crystal & space group & system & theory & remark & result & experiment \\
\hline
Al2Mg3O6 & No. 160 & - & r2SCAN+D3(BJ)-ATM & - & hole mass (harmonic mean over directions) 2.939 m_e & - \\
Al2BeSiAs4 & No. 121 & - & PET-OMat-S (machine-learned potential) & - & volume 21 Å³/atom & - \\
CoRu4Mo & No. 146 & - & BEEF-vdW & - & volume 14 Å³/atom & - \\
GaCuRhMg & No. 216 & - & PET-OMAD-S (machine-learned potential) & - & bulk modulus 130 GPa & - \\
AuRhNb & No. 107 & - & RPA@r2SCAN & - & formation energy -0.3 eV/atom & - \\
ZnNa2SiS4 & No. 82 & - & DFT-LDA & - & volume 21 Å³/atom & - \\
HgPbSeTe & No. 8 & - & r2SCAN meta-GGA & - & bulk modulus 33 GPa & - \\
Sn3SeTe2 & No. 164 & on the lattice of Pb3SeTe2 & r2SCAN meta-GGA & - & mean distance to the nearest neighbour 3.187 Å; mean distance from the Sn site to its 6 nearest neighbours 3.209 Å & - \\
CsK2RbAu2P2 & Pm & +1% biaxial strain in the (001) plane & DD-RSH-CAM & - & calculated band gap 2.0 eV & - \\
Pb2Ba & No. 62 & - & HISS & doubtful: the gap is so narrow that the bands may be crossed or inverted & calculated smallest direct gap 0.433 eV & - \\
Ti4N & No. 221 & - & PBEsol+DMFT & - & largest lasting moment of a d shell in the paramagnet 0.353 μB; largest instantaneous moment of a d shell 1.716 μB; mass enhancement of the quasiparticles 1.274 & - \\
IrTaSi & No. 216 & -1.5% biaxial strain in the (001) plane & GW (G0W0 from HSE06) & - & calculated smallest direct gap 1.967 eV & - \\
calcium sulfate & No. 31 & - & DFT (PBEsol) & - & calculated smallest direct gap 6.287 eV & - \\
rock-salt ScSe & Fm-3m & +1.5% biaxial strain in the (110) plane, other dimensions held & r2SCAN meta-GGA & without LO-TO splitting & highest zone-center phonon frequency 228 cm-1 & - \\
MgCaH2N2 & No. 58 & - & HSE06 hybrid DFT & - & formation energy -0.6 eV/atom & - \\
Cu2MgGeSe4 & No. 121 & +3% uniaxial strain along [001], other dimensions held & DFT (PBEsol) & - & energy relative to the unstrained cell 4.796 meV/atom; uniaxial stress, positive in tension 2.255 GPa & - \\
Ga2FeSe4 & No. 121 & - & PET-OMat-S (machine-learned potential) & - & elastic Debye temperature 232.4 K & - \\
GaYO2S & No. 99 & - & HSE06 hybrid DFT & doubtful & hole mass (harmonic mean over directions) 0.758 m_e & - \\
AgSr & No. 221 & - & HSE06 hybrid DFT & - & calculated band gap 0.0 eV & - \\
V3Ta2 & No. 69 & at 4 GPa & HSE06 hybrid DFT & - & calculated band gap 0.0 eV & - \\
LaSr2NaSe4 & No. 10 & -1.5% biaxial strain in the (001) plane & M06-SX & - & calculated smallest direct gap 2.406 eV & - \\
TiAg2Zn & I4/mmm & - & PET-OMAD-S (machine-learned potential) & - & shear modulus (Hill average) 32.24 GPa; Young's modulus (Hill average) 88.69 GPa; elastic constant C11 193.9 GPa; elastic constant C12 48.14 GPa; elastic constant C13 113.1 GPa; elastic constant C33 130.0 GPa & - \\
TaGaBa2O6 & No. 123 & - & PBE0-1/3 & - & calculated smallest direct gap 4.447 eV & - \\
RuW4Ta2 & No. 166 & - & DFT (PBEsol) & - & volume 16 Å³/atom & - \\
MgSc2Ag & Fm-3m & - & DFT (PBEsol) & without LO-TO splitting & highest zone-center phonon frequency 269 cm-1 & - \\
AlAu3Pd4 & No. 139 & - & DFT-LDA & - & formation energy -0.4 eV/atom & - \\
TaLaCa2O6 & No. 12 & +1.12% shear strain between [100] and [010] & r2SCAN meta-GGA & - & energy relative to the unstrained cell 0.101 meV/atom; shear stress 0.202 GPa & - \\
Cd2KRbSb2 & No. 164 & - & r2SCAN meta-GGA & - & mean electron effective mass 0.04 m_e & - \\
ordered ZnSe0.2Te0.8 & No. 44 & - & PBEsol+D3(BJ) & - & formation energy -0.2 eV/atom & - \\
titanium dioxide(B) & - & -0.5% uniaxial strain along [010] & GFN1-xTB (tight binding) & - & volume 11 Å³/atom & unstrained TiO2 (P42/mnm): volume = 10.41 Å³/atom (diffraction) \\
Cd5MgSe4Te2 & No. 157 & - & PET-OMat-S+D3(BJ) (machine-learned potential) & - & shear modulus (Hill average) 12.91 GPa; Young's modulus (Hill average) 35.40 GPa; elastic constant C11 64.11 GPa; elastic constant C12 39.67 GPa; elastic constant C13 32.74 GPa; elastic constant C33 74.80 GPa & - \\
MgZn4S3Te2 & Imm2 & - & HSE06 hybrid DFT & - & calculated band gap 2.0 eV & - \\